First-principles data

Compound & Symmetry & Case & Functional & Result & measured \\
\hline
MoCu$_3$ intermetallic & Pmmn, No. 59 & - & PBEsol & energy of formation 0.34 eV per atom & - \\
BaSrSe2O8 & P-3m1 & - & SevenNet-0 (machine-learned potential) & energy of formation -1.70 eV per atom & - \\
BaFSbTe$_2$ & P4/mmm, No. 123 & - & PET-MAD-S 1.6 (machine-learned potential) & energy of formation -1.48 eV per atom & - \\
scheelite LuO$_4$V & - & +0.8% uniaxial strain along [100] & SG4 & calculated band gap 2.50 eV & unstrained LuO4V (I41/amd): band gap 3.76 eV (optical absorption) \\